Calculated properties

Q: What does r²SCAN give for Mn3Pd (space group #123)?
A: The density is 7.61 g/cm³, the energy above competing phases is 18 meV/atom, the cohesive energy is 3.70 eV/atom and the states at Fermi level is 0.55 per eV per atom.

Task: estimate the r²SCAN result for NbCrSn4 (space group #22).
Answer: largest atomic moment 3.19 μB, magnetisation 0.00 T, size of the spin polarisation at Fermi level 0.00 % and lead of parallel spins over the best other order -25 meV per magnetic atom

Task: estimate the HSE06 result for orthorhombic gallium ferrite.
Answer: net moment 0.00 μB per atom
Experimentally, it has a saturation moment per atom of 0.09 μB (orthorhombic Pc2_1n, ceramic, 5 K, vibrating sample magnetometry).

Q: What does r²SCAN give for PtGaAlO5 (space group #186)?
A: The volume is 10.8 Å³ per atom.